compound & space group & case & measured & theory & remark & result \\
\hline
V2ReMoS8 & Pmm2 & neutral Mo interstitial, 24-atom cell & - & r²SCAN+rVV10 & - & largest displacement magnitude among host-lattice atoms 0.122 Å \\
CuAl5 & P4/mmm & - & - & DFT-HSE06 & - & calculated VBM–CBM gap 0.0 eV \\
LiCdPSe4 & I-4 & (100) surface, 9.3 Å film & - & r²SCAN+D3(BJ) & - & electron affinity χ 3.8 eV \\
CdZn3O4 & I-42m & (100) surface, 11.7 Å film & - & DFT-HSE06 & - & VBM depth below vacuum 7.2 eV \\
Ti5Ga11 & P4mm & Nb_Ti center (site 5 of 5), 20% Nb & - & DFT-PBEsol & - & DOS near EF (about ±0.4 eV) 0.408 states/eV per atom \\
CoNiCu & P4/nmm & - & - & r²SCAN+SOC & - & DOS near EF (about ±0.2 eV) 0.673 states/eV per atom; maximum atom-resolved spin moment 1.897 μ_B; maximum on-site orbital magnetic moment (absolute value) 0.069 μ_B \\
CoFe & P-6m2 & - & CoFe (Pm-3m): volume = 11.66 Å³/atom (diffraction) & DFT-PBEsol & - & mean atomic volume 10 Å³/atom \\
Sn4GeTe5 & R-3m & (11-20) surface, 8.8 Å film & - & DFT (LDA) & doubtful: it includes the strain energy of another functional's geometry & surface energy γ 0.4 J/m^2 \\
BaYIn2 & P4/mmm & (110) surface, 8.3 Å film & - & DFT-HSE06 & doubtful: it includes the strain energy of another functional's geometry & surface energy γ 0.6 J/m^2 \\
Ca2MnSnSe4 & P2/m & - & - & r²SCAN+rVV10 & - & maximum atom-resolved spin moment 4.630 μ_B \\
Au2SnBi & Pmmn & (100) surface, 8.8 Å film & - & DFT-HSE06 & doubtful & DOS near EF (about ±0.2 eV) 0.375 states/eV per atom \\
InAlPAs & Cm & (010) surface, 8.2 Å film & - & DFT-r2SCAN & - & calculated VBM–CBM gap 1.6 eV \\